Calculated properties

| Formula | Space group | System | Theory | Remark | Result | experiment |
|---|---|---|---|---|---|---|
| Mg4ZrSnO8 | P2/m | +4.5% biaxial strain in the (001) plane | LAK | - | calculated band gap Eg 3.9 eV | - |
| BiSbSeTe2 | - | sheet, +1% biaxial strain in its plane | DFT-HSE06 | - | calculated minimum direct band gap 1.403 eV | - |
| NaInS2 | R-3m | +3% biaxial strain in the (0001) plane | PET-MAD-S 1.6 (machine-learned potential) | - | volume 22 Å^3/atom | unstrained NaInS2 (R-3m): volume = 20.76 Å³/atom (diffraction) |
| cubic cesium lead fluoride | Pm-3m, #221 | - | CHGNet 0.3.0 (machine-learned potential) | without LO-TO splitting | highest Γ-point phonon frequency 112 cm⁻¹ | - |
| InAlPSb | R3m, #160 | biaxially strained by +1% in the (0001) plane | DFT (LDA) | doubtful: the result may owe much to the strain of another method's geometry | calculated band gap Eg 0.0 eV | - |
| Al6O | R-3m, #166 | - | MACE-MPA-0 (machine-learned potential) | - | volume 22 Å^3/atom | - |
| Pt3Pd4NiSi8 | Pm | at 6 GPa | DFT (LDA) | - | cell length a 5.442 Å; length of lattice vector b 3.447 Å; c-axis lattice parameter 11.74 Å; crystal density 9.759 g/cc; average nearest-neighbor distance 2.372 Å; shortest bond length from Ni to its first coordination sphere 2.308 Å | - |
| GeBi3SbTe7 | P3m1, #156 | - | HSE06@PBE | doubtful: the step to a band edge, which was taken from another method's bands, may not hold here | calculated minimum direct band gap 0.525 eV | - |
| InGaPSb | Pmm2, #25 | under biaxial strain of -2.4% in the (001) plane, other dimensions fixed | DFT-PBE | - | average nearest-neighbor distance 2.515 Å; shortest bond length from Sb to its first coordination sphere 2.617 Å; longest Sb bond length in the first coordination shell 2.765 Å | - |
| LiF (lithium fluoride) | Fm-3m, #225 | +1% axial strain in the [001] direction | DFT-PBE | - | static dielectric constant ε0 11 | unstrained LiF (Fm-3m): static permittivity = 9 (298 K, dc) |
| alpha-germanium telluride | - | - | DFT-PBE | - | calculated band gap Eg 0.6 eV | band gap = 0.6 eV (distorted rock salt) |
| InGaS3 | P6_3/mmc, #194 | - | DFT-HSE06 | - | calculated band gap Eg 0.9 eV | InGaS3 (P61): band gap = 2.73 eV (imaging spectroscopic ellipsometry) |